First-principles data

Within LDA (VWN), MgGe2 (I4/mmm) is found to have an average DOS within approximately ±0.2 eV of the Fermi level of 0.443 states/eV per atom and an avg. Fermi velocity v_F of 11.17 10⁵ m/s.

Within RPA@r2SCAN, Ti3FeRh2 (P4/mmm) is found to have a ΔH_f of -0.62 eV per atom.

Within rVV10, C10H6Al2F4N4 (C2/m) is found to have a ΔH_f of -0.64 eV per atom.

Within PBEsol, HfZn3Ga3 (R-3m) is found to have a C33 of 155.0 GPa, a C44 of 36.49 GPa, a Poisson's ratio (Hill) of 0.259, a longitudinal wave velocity of the polycrystalline aggregate of 4.435 km s⁻¹, an isotropic aggregate V_S of 2.528 km s⁻¹ and a Debye temperature from elastic constants of 322.7 K.

Within PET-OMAD-S (machine-learned potential), In4SiS3 (P2/c) is found to have an isotropic aggregate V_S of 2.106 km s⁻¹ and a Debye temperature from elastic constants of 252.7 K.

Within PET-OMAD-S (machine-learned potential), MgPd6Ga (P4/mmm) is found to have a modulus of rigidity (Hill average) of 36.96 GPa, a Young's modulus (Voigt–Reuss–Hill average) of 102.7 GPa, a C11 of 170.4 GPa, a C12 of 139.2 GPa, a C13 of 148.2 GPa and a C33 of 174.3 GPa.

Within r2SCAN, CrTiBr5 (Immm) is found to have a mass per unit volume of 3.924 g cm⁻³, a mean NN distance of 2.522 Å, a lattice parameter a of 4.964 Å, a unit-cell edge length b of 8.390 Å, a lattice parameter c of 10.15 Å and an average Br-site bond length (first coordination sphere) of 2.530 Å.

Within r2SCAN+D3(BJ), C10H24Cu2N4O8 (P-1) (at 0.5 GPa) (remark: not the ground state) is found to have a lowest ω_opt(Γ) (< 0 if imaginary) of 60.21 cm-1.

TeO2 (C2/c) was studied in r2SCAN+rVV10, where its cell volume per atom equals 15.2 A^3/atom. Measurements on TeO2 (P41212) find a volume of 14.66 Å³/atom (diffraction).

Within PBEsol, CrFeNi6 (P4/mmm) is found to have a lattice parameter a of 3.488 Å, a lattice parameter c of 6.981 Å, a mass per unit volume of 8.994 g cm⁻³ and a mean NN distance of 2.465 Å.

Within MS0, Pb3SnSe2Te2 (P4mm) (remark: doubtful: it includes the strain energy of another functional's geometry) is found to have a ΔH_f of -0.37 eV per atom.

Ti4MoWSe2Te10 (Cm) (-1% uniaxial strain along [010]) was studied in r2SCAN+rVV10, where its lattice parameter a equals 13.93 Å, its unit-cell edge length b equals 10.80 Å, its lattice parameter c equals 6.305 Å, its mass per unit volume equals 6.767 g cm⁻³, its mean NN distance equals 2.650 Å and its shortest bond length from Te to its first coordination sphere equals 2.726 Å.

SnSi4C (Imm2) (-2.4% biaxial strain in the (001) plane) was studied in PBEsol, where its average DOS within approximately ±0.2 eV of the Fermi level equals 0.247 states/eV per atom, its strain-induced change in total energy equals 10.89 meV per atom and its direction-averaged in-plane stress σ_ip (positive for tension) equals -4.111 GPa.

Within PBEsol, KMgCuSe2 (P2/c) (on the lattice of KMgCuS2) is found to have an average electron effective mass of 0.57 m₀.

Pb2ZnF6 (I4/mmm) (on the lattice of Ba2ZnF6) was studied in DD-r2SCANH, where its theoretical lowest direct bandgap equals 7.421 eV and its median optical excitation energy equals 11.64 eV.

Be2Pb5S5Se2 (Cm) was studied in SCAN (remark: doubtful: it includes the strain energy of another functional's geometry), where its ΔH_f equals -0.64 eV per atom.

Within PBEsol, TiCo3Ni5 (Imm2) is found to have a cell volume per atom of 10.8 A^3/atom.

Sc2Se (P-3m1) was studied in r2SCAN+rVV10, where its cell volume per atom equals 22.6 A^3/atom.

CaLaBiZrO6 (R3) (on the lattice of SrLaBiZrO6) was studied in r2SCAN, where its strong-absorption edge at α = 10 × 10⁴ cm⁻¹ equals 4.408 eV, its reflectance at 589 nm equals 14.13 %, its refractive index n (λ = 589 nm) equals 2.205, its extinction coefficient κ (λ = 589 nm) equals 0.000, its refractive index n (λ = 193 nm) equals 2.247 and its extinction coefficient κ (λ = 193 nm) equals 1.678.

La2SiO5 (C2/c) (+3% biaxial strain in the (001) plane) was studied in r2SCAN+SOC, where its average electron effective mass equals 0.77 m₀.

USbBi (P4/nmm) (+2.4% biaxial strain in the (100) plane) was studied in PBEsol, where its cell volume per atom equals 27.8 A^3/atom.

Within PET-OMat-S (machine-learned potential), ZrSnS4 (P-4m2) is found to have a C44 of 28.86 GPa, a Poisson's ratio (Hill) of 0.238, a longitudinal wave velocity of the polycrystalline aggregate of 4.210 km s⁻¹, an isotropic aggregate V_S of 2.468 km s⁻¹ and a Debye temperature from elastic constants of 281.5 K.

Within PET-OMAD-S (machine-learned potential), Be2SnGePAs3 (P1) (at 1.5 GPa) is found to have a cell volume per atom of 19.7 A^3/atom.

Within PBEsol+D3, RbLiGeF6 (P312) (+3% biaxial strain in the (11-20) plane) is found to have a cell volume per atom of 15.5 A^3/atom.

GdCdGa (P63/mmc) was studied in r2SCAN, where its cell volume per atom equals 22.7 A^3/atom.

Within r2SCAN, SrZn2YTe4 (P2/m) is found to have a mass per unit volume of 5.699 g cm⁻³, a mean NN distance of 2.995 Å, a lattice parameter a of 7.661 Å, a unit-cell edge length b of 4.232 Å, a lattice parameter c of 7.862 Å and an interaxial angle β in the conventional cell of 110.8 °.

Within GW (G0W0 from r2SCAN), Sn3HfSSe7 (Cm) (+0.5% uniaxial strain along [010]) is found to have a theoretical lowest direct bandgap of 1.107 eV.

Hg4Zn2S3Te3 (P3m1) (at 6 GPa) was studied in r2SCAN, where its cell volume per atom equals 25.8 A^3/atom.

KCd2Hg2Sb3 (R-3m) was studied in PBEsol, where its cell volume per atom equals 30.6 A^3/atom.

Within Stillinger-Weber (force field), Cd2Hg2SeTe3 (P3m1) (remark: without LO-TO splitting) is found to have a highest Γ-point phonon frequency of 218 cm-1.

Sn4ZnSe5 (I4) was studied in PET-OMat-S (machine-learned potential) (remark: without LO-TO splitting), where its highest Γ-point phonon frequency equals 156 cm-1.

Within PET-OMat-S (machine-learned potential), MgSn3N4 (Pm-3m) is found to have a ΔH_f of 0.15 eV per atom.